* Zn2SSe [#26]: r²SCAN computed electronic band gap 2.26 eV
* Se (selenium) [#63], (110) surface, 8.7 Å film: HSE computed electronic band gap 0.00 eV [observed: bulk Se (hexagonal tellurium structure): band gap 1.8 eV (298 K)]
* VZnGa2 [I-4m2], (100) surface, 7.3 Å film: HSE computed electronic band gap 0.00 eV
* WMnBaO6 (11-20) [#149], 10.2 Å film: GGA-PBEsol computed electronic band gap 0.62 eV
* RhKTe2 [#160]: HSE computed electronic band gap 0.95 eV
* AgF2 (silver difluoride) [#60], (010) surface, 10.6 Å film: GGA-PBEsol computed electronic band gap 0.00 eV [observed: bulk AgF2 (alpha-AgF2, Pbca): band gap 2.2 eV (ceramic, spectroscopic ellipsometry)]
* Cs2AgAuTe2 [P-6m2], (11-20) surface, 7.1 Å film: HSE12 computed electronic band gap 2.64 eV
* CuAuZr, slab model of the (100) surface, about 8 Å thick, with Ag for the outermost Au: WC computed electronic band gap 0.00 eV